formula & symmetry & system & functional & remark & result & measured \\
\hline
Ba2NBr & R-3m & - & DFT (PBEsol) & - & minimum optical phonon frequency ω_min at the Γ point (imaginary modes negative) 58.07 cm^-1 & - \\
BaLuO6Cl & P312 & - & r2SCAN meta-GGA & - & electron effective mass 0.61 m₀ & - \\
RuCoPbO6 & P312 & - & LDA+U & - & electronic DOS in a window of about ±0.2 eV centered on the Fermi energy 0.494 states/eV per atom; electron spin polarization in an energy window around EF 11.04 %; highest spin moment of any atom 0.491 μ_B & - \\
CoPd3 & P4/mmm & +2% biaxial strain in the (001) plane, other dimensions held & PBEsol+DMFT & - & largest long-lived d-shell local moment in the paramagnetic state 1.911 μ_B; maximum equal-time d-shell moment 2.028 μ_B & - \\
HfZr4 & Immm & -2% biaxial strain in the (010) plane & HSE06 hybrid DFT & - & minimum optical phonon frequency ω_min at the Γ point (imaginary modes negative) 52.92 cm^-1 & - \\
alpha-Bi2SeO5 & Aem2 & +0.8% biaxial strain in the (100) plane & rVV10 & - & calculated minimum direct energy gap 2.724 eV & - \\
TiAg5 & P4/mmm & - & rev-vdW-DF2 & doubtful: it includes the strain energy of another functional's geometry & formation energy per atom 0.02 eV per atom & - \\
Mn2CoIn & P4mm & - & DFT-LDA & doubtful: it includes the strain energy of another functional's geometry & formation energy per atom 0.44 eV per atom & - \\
YOF (yttrium oxide fluoride) & P4/nmm & - & DFT (PBEsol) & - & calculated electronic band gap 2.57 eV & YOF (R-3m): band gap 7.2 eV (powder) \\
RaAlInBr6 & R3 & - & r²SCAN+D3(BJ) & - & cell volume per atom 38.7 Å³ per atom & - \\
BiSbNb2O8 & Cm & - & DFT (PBEsol) & - & formation energy per atom -2.14 eV per atom & - \\
Au2AlAsS4 & P1 & - & DFT (PBEsol) & - & Hill shear modulus 9.33 GPa; aggregate Young's modulus Y (VRH) 24.32 GPa; maximum zone-centre phonon frequency ω_max of the modelled cell 469.4 cm^-1; Poisson's ratio from the Hill-averaged bulk and shear moduli 0.304; longitudinal acoustic velocity (polycrystalline average) 2.429 km s⁻¹; isotropic aggregate VS 1.290 km s⁻¹ & - \\
SrZnO2 (strontium zincate) & R-3m & 3 GPa & DD-RSH-CAM & - & calculated electronic band gap 5.62 eV & SrZnO2 (Pnma): band gap 3.95 eV (nanostructure, optical absorption edge) \\
1T-niobium(IV) selenide & - & 2 GPa & BEEF-vdW & - & cell volume per atom 21.8 Å³ per atom & NbSe2 (P-6m2) at ambient pressure: volume 21.56 Å³/atom (diffraction) \\
Pb2HfO4 & P42/mbc & - & r²SCANh & - & calculated electronic band gap 3.30 eV & - \\
RePt2 & Cmcm & - & r²SCAN+SOC & - & electronic DOS in a window of about ±0.2 eV centered on the Fermi energy 0.655 states/eV per atom & - \\
ZrCdAg2 & I-4m2 & - & r2SCAN meta-GGA & - & resistivity–mean free path product in the basal plane 18.02 10⁻¹⁶ Ω m²; (ρλ)_c 17.72 10⁻¹⁶ Ω m² & - \\
LiNCO & R-3 & - & DFT (PBEsol) & - & cell volume per atom 13.1 Å³ per atom & - \\
Ca2Au2PSb & P3m1 & - & HSE06 hybrid DFT & - & electronic DOS in a window of about ±0.2 eV centered on the Fermi energy 0.060 states/eV per atom; Hill shear modulus 30.86 GPa; aggregate Young's modulus Y (VRH) 79.08 GPa; second-order elastic constant C11 145.7 GPa; second-order elastic constant C12 76.80 GPa; second-order elastic constant C13 23.21 GPa & - \\
brownmillerite Sr2In2O5 & Ima2 & +2.4% equibiaxial strain in (100), other strain components zero & r2SCAN meta-GGA & without LO-TO splitting & highest Γ-point phonon frequency 631 cm^-1 & - \\
CsKAuSb & Ama2 & - & DFT-LDA & doubtful: it includes the strain energy of another functional's geometry & formation energy per atom -0.48 eV per atom & - \\
Zr2NbB6 & P6/mmm & - & DFT (PBEsol) & - & minimum optical phonon frequency ω_min at the Γ point (imaginary modes negative) 236.9 cm^-1; phonon-induced electrical resistivity parallel to the basal plane at room temperature 6.025 μΩ cm; phonon-induced electrical resistivity in the c direction at room temperature 6.556 μΩ cm; electron-phonon interaction constant lambda 0.305; mean free path le of conduction electrons at room temperature 17.66 nm & - \\
Cu2NiO2 & R-3m & - & r2SCAN meta-GGA & doubtful & minimum optical phonon frequency ω_min at the Γ point (imaginary modes negative) 104.3 cm^-1 & - \\
InAl2P2Sb & Cm & -1.2% uniaxial strain along [100] & DFT (PBEsol) & - & strain-induced change in total energy 1.236 meV per atom; uniaxial normal stress (compression negative) -1.327 GPa & - \\